Simulation summary

r²SCAN run on Pt2Au2IrO5 in Pm finished: V/N = 12.4 Å³/atom
r2SCAN+rVV10 run on MgIrAs2Se6 in P21 finished: V/N = 23.2 Å³/atom
r²SCAN run on ScSbO4 in I41md finished: V/N = 11.8 Å³/atom
r²SCAN run on UB2 in P6/mmm finished: V/N = 11.1 Å³/atom; vs lab value: volume = 11.28 Å³/atom (diffraction)
r²SCAN run on Hf3InN in Cmcm finished: V/N = 17.7 Å³/atom
r2SCAN+rVV10 run on YZrAsS5 in P-1 finished: V/N = 20.4 Å³/atom
HSE06 run on NaNiO2 in P3121 finished: V/N = 12.8 Å³/atom; vs lab value: NaNiO2 (C2/m): volume = 9.98 Å³/atom (diffraction)
r²SCAN run on Ba4CoS5 in P21/m finished: V/N = 29.2 Å³/atom
r²SCAN run on Ti2ReB3 in Pnma finished: V/N = 10.1 Å³/atom
r²SCAN run on CrHf3N5 in Cm finished: V/N = 12.1 Å³/atom
r²SCAN run on WCuSi2 in C2/m finished: V/N = 12.9 Å³/atom
r2SCAN+rVV10 run on LaYIrO5 in C2/m finished: V/N = 14.2 Å³/atom
r²SCAN run on Li4CoFeS4 in P1 finished: V/N = 16.5 Å³/atom
r2SCAN+U run on CrP2O7 in P21/c finished: V/N = 12.2 Å³/atom
r²SCAN run on Zr6AlGe in Cm finished: V/N = 21.1 Å³/atom
r²SCAN run on PdGa2O3 in P21 finished: V/N = 11.4 Å³/atom